Calculated properties

CdZn3O4 in Cm, P1 order with 46% unlike pairs by GGA-PBEsol → calculated density 6.016 g/cm³, average nearest-neighbor distance 1.998 Å, lattice parameter a 10.72 Å, unit cell dimension b 6.643 Å, cell length c 7.856 Å, lattice angle β of the conventional cell 132.7 degrees
RbSrInP₂ in #115 by GGA-PBEsol → calculated density 3.241 g/cm³, average nearest-neighbor distance 2.939 Å, lattice parameter a 4.802 Å, cell length c 7.772 Å, mean bond length between the Sr site and its 4 nearest neighbours 2.826 Å
1T-HfS2 in P-3m1 by PBE+D3(BJ) → calculated density 6.244 g/cm³, average nearest-neighbor distance 2.536 Å, lattice parameter a 3.598 Å, cell length c 5.756 Å, mean bond length between the Hf site and its 6 nearest neighbours 2.536 Å [experiment: density = 6.03 g/cm³ (hexagonal, theoretical density), a = 3.64, c = 5.84 Å (hexagonal)]
Pb₂ZnReO₆ in #225 by GGA-PBE → calculated density 9.618 g/cm³, average nearest-neighbor distance 2.134 Å, lattice parameter a 8.073 Å, mean bond length between the Pb site and its 12 nearest neighbours 2.856 Å
HfZrPtSe₆ in #156 by PBE+D3(BJ) → calculated density 7.542 g/cm³, average nearest-neighbor distance 2.622 Å, lattice parameter a 3.724 Å, cell length c 17.21 Å, mean bond length between the Zr site and its 6 nearest neighbours 2.686 Å
BaCr₂Sb₂S in #123 by GGA-PBEsol → calculated density 6.118 g/cm³, average nearest-neighbor distance 2.652 Å, lattice parameter a 4.667 Å, cell length c 6.442 Å, mean bond length between the Cr site and its 2 nearest neighbours 2.333 Å
yttrium scandate (YScO₃) in #140 by GGA-PBE → calculated density 4.805 g/cm³, average nearest-neighbor distance 2.111 Å, lattice parameter a 5.626 Å, cell length c 7.942 Å, mean bond length between the Y site and its 4 nearest neighbours 2.375 Å [experiment: YScO3 (perovskite, Pnma): density = 4.931 g/cm³ (from unit-cell volume)]
cubic barium zirconate in #221 by LDA → calculated density 6.375 g/cm³, average nearest-neighbor distance 2.253 Å, lattice parameter a 4.161 Å, mean bond length between the Zr site and its 6 nearest neighbours 2.080 Å [experiment: density = 6.26 g/cm³ (pycnometry), a = 4.193 Å (polycrystal, X-ray diffraction)]
Pd₃PtGe₂Sn₂ in #6 by GGA-PBEsol → calculated density 10.66 g/cm³, average nearest-neighbor distance 2.571 Å, lattice parameter a 6.163 Å, unit cell dimension b 3.619 Å, cell length c 6.266 Å, lattice angle β of the conventional cell 90.10 degrees
LuAP (LuAlO₃) in #140 by GGA-PBEsol → calculated density 8.601 g/cm³, average nearest-neighbor distance 1.936 Å, lattice parameter a 5.136 Å, cell length c 7.318 Å, mean bond length between the Lu site and its 8 nearest neighbours 2.413 Å [experiment: LuAlO3 (perovskite, Pnma): density = 8.3 g/cm³ (single crystal, Ce-activated)]
Sn₂GeC₅ in #156 by GGA-PBEsol → calculated density 6.118 g/cm³, average nearest-neighbor distance 1.828 Å, lattice parameter a 3.255 Å, cell length c 21.90 Å, mean bond length between the C site and its 4 nearest neighbours 1.952 Å
CoPtSi₄ in #123 by GGA-PBEsol → calculated density 7.158 g/cm³, average nearest-neighbor distance 2.349 Å, lattice parameter a 3.832 Å, cell length c 5.789 Å, mean bond length between the Pt site and its 8 nearest neighbours 2.486 Å
PdNi3GeSi3 in Pm by GGA-PBEsol → calculated density 7.101 g/cm³, average nearest-neighbor distance 2.316 Å, lattice parameter a 5.263 Å, unit cell dimension b 3.406 Å, cell length c 5.733 Å, lattice angle β of the conventional cell 90.35 degrees
RuRh in #166 by GGA-PBEsol → calculated density 12.62 g/cm³, average nearest-neighbor distance 2.646 Å, lattice parameter a 2.667 Å, cell length c 26.15 Å, mean bond length between the Rh site and its 12 nearest neighbours 2.679 Å
CdSb₂TiS₆ in #146 by GGA-PBEsol → calculated density 4.474 g/cm³, average nearest-neighbor distance 2.480 Å, lattice parameter a 6.662 Å, cell length c 17.27 Å, mean bond length between the Cd site and its 6 nearest neighbours 2.700 Å
Ruddlesden–Popper Ba₃Sn₂O₇ by r²SCAN → calculated density 6.800 g/cm³, average nearest-neighbor distance 2.238 Å, lattice parameter a 4.152 Å, cell length c 21.57 Å, d_avg (Ba site to first-shell neighbours) 2.871 Å [experiment: a = 4.129, c = 21.46 Å (powder)]
Au₂Ag₃In₅Ga₂ in #8 by GGA-PBEsol → calculated density 9.767 g/cm³, average nearest-neighbor distance 2.736 Å, lattice parameter a 11.32 Å, unit cell dimension b 4.032 Å, cell length c 11.10 Å, lattice angle β of the conventional cell 106.2 degrees
LiI in P63mc by GGA-PBE → calculated density 3.325 g/cm³, average nearest-neighbor distance 2.788 Å, lattice parameter a 4.566 Å, cell length c 7.403 Å, mean bond length between the Li site and its 4 nearest neighbours 2.790 Å [experiment: LiI (P63mc): a = 4.514, c = 7.311 Å (film, X-ray diffraction); LiI (cubic, Fm-3m): density = 4.076 g/cm³]
TiMoSi2 in Pmmm by LDA → calculated density 6.013 g/cm³, average nearest-neighbor distance 2.536 Å, lattice parameter a 3.233 Å, unit cell dimension b 3.907 Å, cell length c 4.373 Å, mean bond length between the Mo site and its 12 nearest neighbours 2.729 Å
Cu₂SbCl in #156 by PBE+D3(BJ) → calculated density 5.378 g/cm³, average nearest-neighbor distance 2.392 Å, lattice parameter a 3.945 Å, cell length c 19.54 Å, d_avg (Cl site to first-shell neighbours) 2.540 Å
NbReSSe₃ in #156 by PBE+D3(BJ) → calculated density 7.769 g/cm³, average nearest-neighbor distance 2.508 Å, lattice parameter a 3.343 Å, cell length c 12.11 Å, mean bond length between the Nb site and its 6 nearest neighbours 2.575 Å
cuprite (copper(I) oxide), under uniaxial strain of -1.5% in the [001] direction by GGA-PBE → calculated density 5.895 g/cm³, average nearest-neighbor distance 1.871 Å, distance from oxygen to the closest atom in its first coordination shell 1.871 Å, longest O bond length in the first coordination shell 1.871 Å, mean transverse strain ε_trans 0.699 % [experiment: unstrained Cu2O (cuprite, Pn-3m): density = 6.1 g/cm³ (specific gravity)]
calcium telluride (CaTe) in #194 by GGA-PBEsol → calculated density 3.606 g/cm³, average nearest-neighbor distance 3.086 Å, lattice parameter a 5.345 Å, cell length c 6.241 Å, mean bond length between the Ca site and its 4 nearest neighbours 3.095 Å [experiment: CaTe (B1, Fm-3m): density = 4.33 g/cm³]
ordered Sn₀.₅Ge₀.₅S₂ in #113 by GGA-PBEsol → calculated density 4.134 g/cm³, average nearest-neighbor distance 2.388 Å, lattice parameter a 5.936 Å, cell length c 7.286 Å, mean bond length between the S site and its 3 nearest neighbours 2.485 Å